DFT-r2SCAN gives trigonal ordered SnHg2Se2.5Te0.5 (P3m1) a density of 6.850 g cm⁻³, an average nearest-neighbor distance of 2.764 Å, a cell length a of 4.752 Å, a unit-cell parameter c of 19.36 Å and an average distance from the Sn site to its 4 nearest neighbors of 2.780 Å.

DFT-PBEsol gives trigonal ordered Hg0.25Mg0.75Se0.75Te0.25 (P3m1) (+2.4% biaxial (11-20) strain at constant perpendicular cell length) (remark: without LO-TO splitting) a top zone-centre optical mode of 273 cm⁻¹.

DFT-PBEsol predicts that Ag2TiS3 (Cmc21) has a softest optical mode frequency at q = 0 (negative if unstable) of 42.95 cm⁻¹.

r²SCAN-L predicts that Ag4Cl3Br (I-42m) (+1.5% uniaxial strain along [001], other dimensions held) has a calculated band gap Eg of 1.44 eV.

DFT-HSE06 gives zinc monoxide (ZnO) ([1-100], [11-20] shear strain component = +3%) a calculated band gap Eg of 2.47 eV. In the lab, unstrained ZnO (wurtzite, P63mc) shows a band gap of 3.37 eV.

DFT-HSE06 gives tetragonal HfRh2Ni (P4/mmm) a formation energy from the elements of -0.77 eV per atom.

DFT-r2SCAN gives In2Ga3As2Sb3 (R3m) (-1% biaxial strain in the (10-10) plane) a strain energy Es of 1.772 meV/atom and a ⟨σ∥⟩ (tension positive) of -1.061 GPa.

DFT-HSE06 predicts that Zn4S3Te (R3m) (-1.5% uniaxial strain along [0001]) has a cell length a of 3.979 Å, a unit-cell parameter c of 38.34 Å, a density of 4.599 g cm⁻³, an average nearest-neighbor distance of 2.367 Å, a shortest S–X distance (X in the first shell) of 2.315 Å and a longest center-to-vertex distance in the S coordination polyhedron of 2.398 Å.

DFT-PBEsol gives rhombohedral Ag3VS3Se (R3m) a softest optical mode frequency at q = 0 (negative if unstable) of 44.06 cm⁻¹.

DFT (LDA) predicts that CoAl2 (Fm-3m) (on the lattice of PtAl2) has a net magnetic moment μ of 0.00 Bohr magnetons per atom.

OFR2 gives tetragonal V5MoNi2 (P-4m2) (remark: doubtful: it includes the strain energy of another functional's geometry) a ΔE_mix vs. Pm-3n V3Ni and Pm-3n Mo3Ni of 1.127 meV/atom.

DFT-PBEsol gives orthorhombic CsAuMnTe2 (Cmme) (remark: not the ground state) a cell volume per atom of 33.0 Å3/atom.

DFT-PBEsol predicts that orthorhombic NiZnSi (Pmmm) has a cell volume per atom of 13.7 Å3/atom.

DFT-PBEsol predicts that tetragonal V2In (I4/mmm) (ε_biax = -1% in the (001) plane) has an electronic density of states near the Fermi level (within about 0.2 eV) of 0.685 states/eV per atom, a mean Fermi speed of 3.560 10⁵ m/s, a strain energy Es of 2.799 meV/atom and a ⟨σ∥⟩ (tension positive) of -2.946 GPa.

M08-HX predicts that hexagonal ordered Rb2NaAs0.5P0.5 (P-6m2) has a calculated Eg^dir of 2.210 eV.

DFT-PBEsol gives trigonal KCdSbCl6 (P312) a static dielectric constant κ of 11.0.

DFT-PBEsol gives NbTi3C2 (Pm) an electronic density of states near the Fermi level (within about 0.2 eV) of 0.683 states/eV per atom, a shear modulus (VRH average) of 53.78 GPa, a VRH Young's modulus of 145.6 GPa, a direction-averaged ωp of 3.943 eV, a ρ0λ averaged over transport directions of 11.46 10⁻¹⁶ Ω m² and a ν (Hill average) of 0.354.

SCAN predicts that orthorhombic LaTaN2O (Fmm2) has a calculated Eg^dir of 1.781 eV. As measured, LaTaN2O (alloy, Imma) has a band gap of 2.0 eV (optical measurement).

rVV10 gives rhombohedral Sc2CF2 (R-3m) (ε_biax = +1.5% in the (0001) plane) a calculated Eg^dir of 1.440 eV.

DFT-PBEsol gives hexagonal Fe3Cu3Sb2As (P-6) (remark: not the ground state) an electronic density of states near the Fermi level (within about 0.2 eV) of 0.655 states/eV per atom, a spin polarization ratio near the Fermi energy of -36.14 %, an elastic stiffness constant C11 of 113.8 GPa, an elastic stiffness constant C12 of 106.2 GPa, an elastic stiffness constant C13 of 70.84 GPa and an elastic stiffness constant C33 of 152.6 GPa.

r²SCAN+D3(BJ)-ATM gives Li2O (Pnma) (+2.4% biaxial strain in the (001) plane, other dimensions held) a strain energy Es of 5.634 meV/atom and a ⟨σ∥⟩ (tension positive) of 4.809 GPa.

TASK predicts that trigonal MgBePH (P3m1) has a hole effective mass (harmonic mean over directions) of 0.527 mₑ.

DFT-r2SCAN gives trigonal Sr2CN2F2 (P-3m1) (+1% uniaxial strain parallel to [1-100]) a strain energy Es of 0.377 meV/atom and a uniaxial tensile stress (negative in compression) of 0.717 GPa.

DFT-PBEsol gives tetragonal Fe4CoGa (P4/mmm) a cell volume per atom of 11.3 Å3/atom.

SevenNet-l3i5 (machine-learned potential) predicts that LiZn2GaS4 (I-42m) has a bulk elastic modulus of 56 GPa.

PBEsol+U predicts that OsRuFe2P8 (C2/m) has a cell volume per atom of 13.4 Å3/atom.

DFT-r2SCAN gives orthorhombic yttrium vanadate (YVO4) (Cmcm) an E − E(I41/amd) of 96.68 meV/atom.

DFT-PBEsol predicts that trigonal Ga2AlN2Sb (P3m1) (remark: without LO-TO splitting) has a top zone-centre optical mode of 719 cm⁻¹.

DFT-PBEsol predicts that MgCd3S2Se2 (R3m) (remark: doubtful) has a static dielectric constant κ of 9.6.

PET-MAD-S 1.6+D3(BJ) (machine-learned potential) gives AgAlTeSe (I212121) a vt (polycrystal) of 1.698 km s⁻¹ and a ΘD (elastic) of 189.8 K.

DFT-HSE06 gives rhombohedral AlBiSbInO6 (R3) (P = 2 GPa) a cell volume per atom of 12.9 Å3/atom.

DFT-HSE06 gives rhombohedral InAl5N6 (R3) a calculated band gap Eg of 4.30 eV.